compound	space group	system	experimental value	functional	result
La2S3	C2/c	-	La2S3 (phase not stated): thermal conductivity 2.3 W/(m K) (293 K)	r2SCAN	frequency of the lowest Γ-point optical mode (negative values denote imaginary frequencies) 60.01 cm-1; average κL at room temperature 2.026 W/m·K; isotopically pure lattice thermal conductivity κ_pure at room temperature, averaged over x, y and z 2.031 W/m·K
WNb2	I4/mmm, tetragonal	-	-	HSE06	frequency of the lowest Γ-point optical mode (negative values denote imaginary frequencies) 175.3 cm-1
ZrSHCl	R3m	+1.2% uniaxial strain along [1-100]	-	PET-OMat-S+D3(BJ) (machine-learned potential)	frequency of the lowest Γ-point optical mode (negative values denote imaginary frequencies) 181.5 cm-1
alpha-PbO2-type germanium dioxide	-	under +1.5% shear between [010] and [100]	unstrained GeO2 (P42/mnm): electronic permittivity 4.4 (along c); unstrained GeO2 (quartz, P3121): refractive index 1.735	r2SCAN+D3(BJ)-ATM	frequency of the lowest Γ-point optical mode (negative values denote imaginary frequencies) 200.2 cm-1; average high-frequency dielectric constant 4.087; directionally averaged long-wavelength refractive index 2.022